At the DFT (PBEsol) level, an InLiO2(001) slab (I41/amd) (7.0 Å film) shows an electron affinity of 4.4 eV. According to RPBE, the (110) surface of chalcopyrite CuAlSe2 (I-42d) (10.0 Å film) has an electron affinity of 3.9 eV. According to PBE+D3(BJ), a Ge-I(001) slab (9.9 Å film, hydrogen-capped) has an electron affinity of 3.6 eV. At the DFT-LDA level, an O5Ta2(110) slab (Cmmm) (11.0 Å film) shows an electron affinity of 4.4 eV. In the lab, O5Ta2 (phase not stated) shows an electron affinity of 3.3 eV. At the DFT (PBE) level, a free-standing 2D crystal of r-BN (1 layer) shows an electron affinity of 1.2 eV. In experiments on BN (cubic, F-43m), the electron affinity is -0.3 eV. According to PBE0@PBE, a H6MgSr2(10-10) slab (P-3m1) (18.7 Å film) has an electron affinity of 0.7 eV. According to r2SCAN meta-GGA, a PbSe3Sn2(11-20) slab (P-3m1) (4.2 Å film) has an electron affinity of 3.4 eV. According to rVV10, a free-standing 2D crystal of α-GeSe (4 layers) has an electron affinity of 3.9 eV. As measured, GeSe (Pnma) has an electron affinity of 4.27 eV (ionisation energy less the band gap).